DFT results

DFT (PBEsol) run on SiGe [P3m1, No. 156], -0.75% biaxial strain parallel to (0001) (remark: without LO-TO splitting) finished: top optical phonon = 471 cm⁻¹ [lab value: Si0.5Ge0.5 (diamond-type random alloy, Fd-3m): highest zone-centre phonon 490 cm⁻¹ (film, 300 K, Raman scattering)]
DFT (PBEsol) run on TiIrO4 [Cmmm, No. 65], [001] axis strained by +2%, remaining dimensions unchanged (remark: without LO-TO splitting) finished: top optical phonon = 748 cm⁻¹
DFT (PBEsol) run on wurtzite ZnS, -1.6% biaxial strain parallel to (0001) (remark: without LO-TO splitting) finished: top optical phonon = 343 cm⁻¹ [lab value: unstrained ZnS (F-43m): highest zone-centre phonon 277 cm⁻¹ (Raman scattering at room temperature)]
DFT (PBEsol) run on SiGe2N4 [I-42d, No. 122] (remark: without LO-TO splitting) finished: top optical phonon = 893 cm⁻¹
SevenNet-l3i5 (machine-learned potential) run on Mg2SnGeO6 [R3, No. 146] (remark: without LO-TO splitting) finished: top optical phonon = 677 cm⁻¹
PET-OMat-S+D3(BJ) (machine-learned potential) run on InGa3Te2Se2 [P3m1, No. 156] (remark: without LO-TO splitting) finished: top optical phonon = 280 cm⁻¹
PBE+D3(BJ) run on PtAs2 [I4/mmm, No. 139] (remark: without LO-TO splitting) finished: top optical phonon = 172 cm⁻¹
PET-OMAD-S (machine-learned potential) run on TeP2 [P63/mmc, No. 194] (remark: doubtful: it relaxed to a cell whose proportions differ from the given one's by over 8%; without LO-TO splitting) finished: top optical phonon = 474 cm⁻¹
DFT (PBEsol) run on SnSiO4 [C2, No. 5], fixed GeSiO4 cell (remark: without LO-TO splitting) finished: top optical phonon = 1113 cm⁻¹
DFT (r2SCAN) run on B2 HfPt [Pm-3m] (remark: without LO-TO splitting) finished: top optical phonon = 102 cm⁻¹
PBE+D3 run on Hg3STe2 [P3m1, No. 156], [0001] axis strained uniaxially by +1.5% (remark: without LO-TO splitting) finished: top optical phonon = 234 cm⁻¹
DFT (PBEsol) run on sulvanite Cu3NbS4 [P-43m], +2% uniaxial strain along [001], other dimensions held (remark: without LO-TO splitting) finished: top optical phonon = 431 cm⁻¹ [lab value: unstrained Cu3NbS4 (P-43m): highest zone-centre phonon 440 cm⁻¹ (infrared reflectivity)]
MACE-MPA-0 (machine-learned potential) run on P2FeGaO6 [R3m, No. 160] (remark: without LO-TO splitting) finished: top optical phonon = 791 cm⁻¹
Stillinger-Weber (force field) run on Zn4SeTe3 [Pmm2, No. 25] (remark: without LO-TO splitting) finished: top optical phonon = 308 cm⁻¹
PET-OMat-S (machine-learned potential) run on TiCo4Ni3Si4 [Pm, No. 6] (remark: without LO-TO splitting) finished: top optical phonon = 458 cm⁻¹
PET-OMat-S (machine-learned potential) run on SnGe3Te4 [R3m, No. 160] (remark: without LO-TO splitting) finished: top optical phonon = 146 cm⁻¹